[HSE06@PBE] wurtzite MgSe(101̄0) surface in P6₃mc, #186, 11.0 Å thick: calculated band gap = 3.59 eV; vs experimental value: bulk MgSe (zinc blende, F-43m): band gap 4.05 eV (300 K)
[DFT (PBEsol)] rhombohedral Li₂Si in R3̄m, #166, neutral Si antisite on the Li site (13-fold site), supercell of 24 atoms, under silicon-rich conditions: formation energy = 0.39 eV
[DFT-LDA] ZrCu5 in F-43m, neutral B interstitial, 24-atom cell: density of states within about 0.4 eV of the Fermi level = 0.392 states/eV per atom
[DFT (PBEsol)] monoclinic Pt₃TeSSe₄ in Cm, #8: formation energy = -0.39 eV per atom
[DFT (PBE)] orthorhombic NaLiMn₂S₄ in Pmm2, #25 (remark: not the ground state): largest spin moment on one atom = 3.754 μB
[HSE06 hybrid DFT] Si₃H, ultrathin sheet: calculated smallest direct gap = 2.488 eV
[DFT (PBEsol)] hexagonal WN(101̄0) surface in P6₃mc, #186, 10.0 Å thick: work function = 4.90 eV; vs experimental value: WN (phase not stated): work function 5 eV
[DFT (PBEsol)] MgSiO3 in C2/m: lowest optical phonon at the zone centre (negative if imaginary) = 150.6 cm⁻¹, mean electronic relative permittivity = 2.972, long-wavelength refractive index (mean over directions) = 1.724; vs experimental value: MgSiO3 (Pbca): electronic permittivity 2.69 (along b, 60 K, polarised infrared reflectance); MgSiO3 (phase not stated): refractive index 1.65 (at 589 nm)
[DFT (PBEsol)] rhombohedral ZrTiN₂(112̄0) surface in R3̄m, #166, 6.2 Å thick: surface energy = 2.89 J/m²
[DFT-LDA] hexagonal MoTe₂, ultrathin sheet, layer count 2: electron affinity = 4.12 eV; vs experimental value: MoTe2 (P63/mmc): electron affinity 4.14 eV (film, 5.6 nm, UPS valence edge combined with the Tauc gap)
[MACE-MPA-0 (machine-learned potential)] inverse perovskite LiBaH₃: volume = 12.7 Å³ per atom
[DFT-LDA] rhombohedral ZnSnS₂ in R3m, #160, ultrathin sheet, layer count 4 (remark: doubtful): electron affinity = 4.56 eV
[HSEsol] orthorhombic HgSO₄(100) surface in Pmn2₁, #31, 6.6 Å thick: calculated band gap = 3.40 eV; vs experimental value: bulk HgSO4 (Pmn21): band gap 4.13 eV (298 K, UV-Vis-NIR transmittance)
[DFT (PBE)] SnSi2C3 in P3m1, neutral Si vacancy (site 2 of 2), 24-atom cell: mean outward shift of the defect site's first shell of neighbours = 0.319 Å, largest shift of a host atom = 0.377 Å
[DFT (PBEsol)] rhombohedral Hf₃Si₃N₈ in R3, #146, Ga replacing Si, 1 of 6 replaced: calculated widest gap near the Fermi level = 2.219 eV, calculated gap between filled and empty levels = 0.000 eV
[r2SCAN meta-GGA] tetragonal LaMn₂Si₂(101) surface in I4/mmm, #139, 3.7 Å thick: magnetic moment = 1.47 μB per atom
[PET-OMAD-S+D3(BJ) (machine-learned potential)] rhombohedral Al₂PSb(112̄0) surface in R3m, #160, 18.5 Å thick: surface energy = 0.85 J/m²
[DFT (PBEsol)] monoclinic CuAu₂(001) surface in C2/c, #15, 9.1 Å thick: work function = 5.16 eV
[DFT (PBE)] tetragonal Ti₄O₅(100) surface in I4/m, #87, 6.6 Å thick: density of states within about 0.2 eV of the Fermi level = 0.396 states/eV per atom
[r2SCAN meta-GGA] cubic AuSb₂ in Pa3̄, #205, Zn replacing Au, 25% Zn doping: lattice constant a = 6.720 Å, mean distance from the doped site to its 6 nearest neighbours = 2.788 Å, change in volume per atom = -0.620 %
[DFT (PBE)] SnGeSeTe in R3m, (11-20) surface, 8.4 Å film (remark: doubtful: it includes the strain energy of another functional's geometry): surface energy = 0.21 J/m²
[r2SCAN meta-GGA] trigonal YScInN₃ in P3m1, #156, neutral Y vacancy, vs. pure elements, 24 atoms/cell: formation energy = 9.01 eV
[DFT (PBE)] Au in Fm-3m, (111) surface, 11.8 Å film: density of states within about 0.2 eV of the Fermi level = 0.312 states/eV per atom
[DFT-LDA] tetradymite-type Sb₂SeTe₂ in R3̄m, #166, ultrathin sheet, layer count 2: electron affinity = 4.65 eV